Compound	Symmetry	Case	experiment	Method	Remark	Result
VBaAs2O8	C2/m, monoclinic	+0.5% isotropic strain within the (001) plane	-	CHGNet 0.3.0 (machine-learned potential)	-	strain-induced change in total energy 0.196 meV/atom; direction-averaged in-plane stress σ_ip (positive for tension) 0.425 GPa
Nb2Na2Se3Te	P3m1, trigonal	-	-	LDA	-	hole effective mass (harmonic mean over directions) 0.764 m₀
CdTlZr4C2	P-6m2, hexagonal	-	-	LDA (VWN)	-	theoretical band gap E_g 0.0 eV
IrTiZr	Imma, orthorhombic	-	-	PET-MAD-S 1.6 (machine-learned potential)	-	wavenumber of the lowest-lying optical phonon at the Brillouin zone centre (negative if imaginary) 76.16 1/cm
Hg3Mg3Se5Te	P3m1, trigonal	-	-	PBEsol	-	theoretical band gap E_g 0.0 eV
PbSn4SiN2	P2/m, monoclinic	-	-	TM	-	theoretical band gap E_g 0.0 eV
SrInAlF6	P312	-	-	PBEsol	without LO-TO splitting	highest phonon wavenumber at q = 0 (without LO–TO splitting) 548 1/cm
Zr2HfSiC4	P3m1, trigonal	-	-	MN12-SX	-	theoretical band gap E_g 1.9 eV
Ni7LuCa2P3	I-4m2, tetragonal	-	-	MACE-MPA-0 (machine-learned potential)	-	compression modulus 115 GPa
Hg3MgS4	R3m, rhombohedral	-	-	M06-SX	-	theoretical E_g^dir 1.097 eV
Au8Ag3	C2/m	-	-	PET-OMat-S (machine-learned potential)	-	shear modulus (VRH average) 19.16 GPa; polycrystalline Young's modulus (Hill) 54.64 GPa; Poisson's ratio ν_H in the Hill approximation 0.426; aggregate compressional wave velocity V_P 3.041 km s⁻¹; shear sound speed (polycrystalline) 1.094 km s⁻¹; Debye characteristic temperature from elastic data 141.4 K
Mn2LaSiN	Cmcm, orthorhombic	-	-	PET-OMat-S (machine-learned potential)	without LO-TO splitting	highest phonon wavenumber at q = 0 (without LO–TO splitting) 608 1/cm
NpO2	Fm-3m	-	-	HSEsol	-	largest local spin magnetic moment μ_spin 2.684 Bohr magnetons
ZnMg2Se2Te	I-4m2, tetragonal	shear strain of +3.38% between the [100] and [001] directions	-	GW (G0W0 from r2SCAN)	-	theoretical band gap E_g 3.2 eV
Ti4CaSrO8	Amm2, orthorhombic	-	-	MACE-MPA-0 (machine-learned potential)	without LO-TO splitting	highest phonon wavenumber at q = 0 (without LO–TO splitting) 535 1/cm
Sr4PdAg3	R-3m	-	-	PET-OMat-S (machine-learned potential)	-	E_form -0.4 eV/atom
NiGe2	Fm-3m, cubic	-	-	LDA	-	wavenumber of the lowest-lying optical phonon at the Brillouin zone centre (negative if imaginary) 177.6 1/cm
CaRbH3	Pm-3m, cubic	+1.6% isotropic strain within the (001) plane	unstrained CaRbH3 (Pm-3m): volume = 18.80 Å³/atom (diffraction)	PBEsol	-	atomic volume 18 Å³ per atom
Rh13Cr3	Amm2, orthorhombic	under 8 GPa	-	mBEEF	-	electronic DOS in a window of about ±0.4 eV centered on the Fermi energy 0.984 states/eV per atom; degree of spin polarisation around E_F 11.86 %
MgCaOS	P63mc, hexagonal	-	-	MACE-MPA-0 (machine-learned potential)	without LO-TO splitting	highest phonon wavenumber at q = 0 (without LO–TO splitting) 651 1/cm
ZnN2O6	Pa-3, cubic	-2.4% [110] uniaxial strain	-	PET-OMat-S+D3(BJ) (machine-learned potential)	-	strain-induced change in total energy 0.739 meV/atom; uniaxial stress σ (positive in tension) -0.874 GPa
ZrTaS2Te2	P3m1	-1.2% uniaxial strain along [1-100]	-	SOGGA	-	theoretical band gap E_g 0.0 eV
C2H5N11O2	P-1, triclinic	under 1.5 GPa	-	HSE06+D3	-	theoretical band gap E_g 3.2 eV
Mo2RhPt	Cmmm	+6.75% shear strain between [100] and [010]	-	SevenNet-l3i5 (machine-learned potential)	-	strain-induced change in total energy 28.01 meV/atom; shear component of the stress tensor 8.724 GPa
ReCl6	P-31m, trigonal	+1% isotropic strain within the (0001) plane	-	rev-vdW-DF2	-	electronic DOS in a window of about ±0.2 eV centered on the Fermi energy 0.652 states/eV per atom; degree of spin polarisation around E_F 61.75 %; largest local spin magnetic moment μ_spin 0.766 Bohr magnetons; strain-induced change in total energy 0.129 meV/atom; direction-averaged in-plane stress σ_ip (positive for tension) 0.391 GPa
PtMn	P4/mmm	+2% biaxial strain in the (100) plane	unstrained PtMn (P4/mmm): ordered moment = 4.3 μB (for Mn, neutron diffraction)	MS-PBEl	-	largest local spin magnetic moment μ_spin 3.860 Bohr magnetons
CoTeO	P4/nmm, tetragonal	-	-	PET-OMat-S (machine-learned potential)	doubtful: it relaxed to a cell whose proportions differ from the given one's by over 8%	atomic volume 20 Å³ per atom
GaNiTa	Cmcm, orthorhombic	-3% isotropic strain within the (010) plane	-	r²SCAN	doubtful	strain-induced change in total energy 16.74 meV/atom
Zn4Mg3Te7	Cm, monoclinic	with the lattice vectors of Cd3Zn4Te7	-	HSE06	-	average nearest-neighbor distance ⟨d_NN⟩ 2.706 angstrom; average Mg-site bond length (4 nearest neighbors) 2.803 angstrom
Ag3Pd3CaSr2Ba3	C2, monoclinic	+1% isotropic strain within the (100) plane	-	r2SCAN+rVV10	-	electronic DOS in a window of about ±0.4 eV centered on the Fermi energy 0.482 states/eV per atom; strain-induced change in total energy 1.228 meV/atom; direction-averaged in-plane stress σ_ip (positive for tension) 0.640 GPa
Ta	Cccm, orthorhombic	-	-	LAK	-	electronic DOS in a window of about ±0.2 eV centered on the Fermi energy 0.738 states/eV per atom
SrCaO2	P-3m1	P-3m1 order with 38% unlike pairs	-	rigid-ion Morse (force field)	-	atomic volume 15 Å³ per atom